Comparing methods with experiment: bulk modulus

AlB2-type ScB2 (P6/mmm): calculated: r²SCAN 196 GPa; PBE0 202 GPa; PBEsol 200.6 GPa | measured: 196 GPa (powder, high-pressure X-ray diffraction)
VO2 (P21/c): calculated: r2SCAN+rVV10 166 GPa; PBE 210.5 GPa; r²SCAN 161 GPa | measured: 194 GPa (monoclinic M1, single crystal, 300 K, single-crystal XRD equation of state)
bismuthinite (Bi2S3): calculated: LDA 46.5 GPa; PBEsol 38 GPa; PBE0 24.2 GPa | measured: 36.6 GPa; 38.9 GPa (powder, pressure-volume equation of state)
linzhiite (FeSi2): calculated: PET-OMat-S (machine-learned potential) 173.3 GPa; r²SCAN 197 GPa; PBE 183 GPa | measured: 182 GPa (α)
hexagonal CrSi2: calculated: PBE 194.8 GPa; LDA 220 GPa; r²SCAN 216 GPa | measured: 172 GPa (single crystal)
β-MoB2 (R-3m): calculated: r2SCAN+rVV10 315 GPa; r²SCAN 312 GPa; PBE 300 GPa | measured: 314 GPa (powder, synchrotron XRD in diamond anvil cell to 24.1 GPa); 299 GPa (powder, synchrotron XRD in a diamond anvil cell); 296 GPa (powder, synchrotron XRD in diamond anvil cell)
Ni2SiO4 olivine: calculated: r2SCAN+U+rVV10 167 GPa; r²SCAN 165 GPa; r2SCAN+U 162 GPa | measured: 165 GPa (olivine, single crystal, 298 K, adiabatic); 165.3 GPa (olivine, single crystal, 298 K, adiabatic, Hill average of single-crystal constants, Brillouin scattering); 163 GPa (olivine, single crystal, 300 K, high-pressure single-crystal XRD)
alpha-CsCl (Pm-3m): calculated: PBE0 15.7 GPa; HSE06 15.6 GPa; PBE 14.45 GPa | measured: 17.3 GPa (CsCl structure, 300 K); 18.01 GPa; 18.2 GPa (295 K, average of room-temperature measurements in Landolt-Börnstein); 18 GPa (CsCl structure, 298 K, adiabatic)
C2/c clinoferrosilite (FeSiO3): calculated: r2SCAN+U 83 GPa | measured: 113 GPa (clinoferrosilite, C2/c, single crystal, isothermal, third-order Birch-Murnaghan fit, high-pressure phase extrapolated to zero pressure, high-pressure single-crystal XRD)
HO (P41212): calculated: SevenNet-l3i5+D3(BJ) (machine-learned potential) 17.02 GPa; rev-vdW-DF2 23.38 GPa; LDA 46.58 GPa | measured: 13.6 GPa (solid)
Zr2WO4(PO4)2 (Pbcn): calculated: r²SCAN 67 GPa | measured: 61.3 GPa (298 K)
Cr2AlC MAX phase (P63/mmc): calculated: LDA 214 GPa; PBEsol 203 GPa; PBE 176 GPa | measured: 138 GPa (sound velocities)
Sr3AlSb3 (Cmce): calculated: r²SCAN 37 GPa; LDA 40 GPa; r2SCAN+rVV10 39 GPa | measured: 34.2 GPa (speed of sound)
chalcopyrite CuInSe2 (I-42d): calculated: PBEsol 62.96 GPa; PBE 53.39 GPa; PBE0 58 GPa | measured: 72 GPa (X-ray diffraction in a diamond anvil cell); 62 GPa (chalcopyrite)
graphite (C) (P63/mmc): calculated: rev-vdW-DF2 159.8 GPa; GFN1-xTB (tight binding) 180.7 GPa; LDA 159.6 GPa | measured: 33.8 GPa (graphite, high-pressure compression); 33 GPa (graphite, 298 K); 32 GPa (graphite, 298 K, isothermal, Reuss, from equation of state); 34.8 GPa (graphite)
TlBiSe2 (R-3m): calculated: PBEsol 42.46 GPa; PET-OMAD-S (machine-learned potential) 39.38 GPa; r²SCAN 40 GPa | measured: 35.1 GPa (powder, equation of state under pressure)